Simulation summary

When unstrained Ta3N5 (Cmcm) is measured, the volume is 12.73 Å³/atom (diffraction). According to r2SCAN meta-GGA, tritantalum pentanitride in Cmcm (+0.75% biaxial strain parallel to (010)) has a volume of 12.9 Å³/atom.
At the PET-OMAD-S (machine-learned potential) level, Ba3AsCl3 in Pm-3m shows an energy of formation of -2.04 eV/atom.
According to r2SCAN+D3(BJ)-ATM, LuSbO4 in I41/a has an energy of formation of -2.59 eV/atom.
At the DFT-LDA level, MgY2SiO6 in R-3 shows an elastic constant C44 of 57.29 GPa, a Poisson's ratio (Hill average) of 0.321, a longitudinal speed of sound in a polycrystal of 7.320 km/s, a transverse speed of sound in a polycrystal of 3.760 km/s and an elastic Debye temperature of 584.2 K.
According to DFT (PBEsol), Ge9C in R3m (+0.8% [0001] uniaxial strain) has a lowest optical phonon at the zone centre (negative if imaginary) of 46.84 cm⁻¹.
According to HSE06 hybrid DFT, La2RhCuC in P4/mmm (on the lattice of La2RhAuC) has a calculated band gap of 0.00 eV.
According to SCAN+rVV10, Ca2SiF8 in C2/m has a mean electron mass of 0.58 m_e.
According to r2SCAN meta-GGA, Ga4NPAs2 in Pm has an energy of formation of -0.34 eV/atom.
According to r2SCAN meta-GGA, NbWO5 in Amm2 has a volume of 13.5 Å³/atom.
At the MACE-MPA-0 (machine-learned potential) level, MgLaSn in P4/nmm shows a bulk modulus of 51 GPa.
According to r2SCAN meta-GGA, KNaTeBr6 in P312 (+0.5% uniaxial strain along [11-20]) (remark: without LO-TO splitting) has a top optical phonon of 195 cm-1.
At the r2SCAN meta-GGA level, Ti2VMoN4 in P-6m2 shows a density of states within about 0.2 eV of the Fermi level of 0.528 states/eV per atom.
At the PET-OMAD-S (machine-learned potential) level, AuPd4In in P3m1 shows an elastic constant C44 of 44.31 GPa, a Poisson's ratio (Hill average) of 0.395, a longitudinal speed of sound in a polycrystal of 4.091 km/s, a transverse speed of sound in a polycrystal of 1.703 km/s and an elastic Debye temperature of 227.9 K.
At the DFT (PBEsol) level, Ga3Al2BAs6 in P3m1 shows an elastic constant C44 of 39.56 GPa, a Poisson's ratio (Hill average) of 0.259, a Vickers hardness (empirical estimate) of 6.572 GPa, a longitudinal speed of sound in a polycrystal of 5.324 km/s, a transverse speed of sound in a polycrystal of 3.037 km/s and an elastic Debye temperature of 363.0 K.
According to HSE06 hybrid DFT, AgTl2AlF6 in Fm-3m has a calculated band gap of 4.99 eV.
According to r2SCAN+D3(BJ), CsRb3K2As2 in P3m1 (remark: doubtful: it includes the strain energy of another functional's geometry) has an energy of formation of -0.46 eV/atom.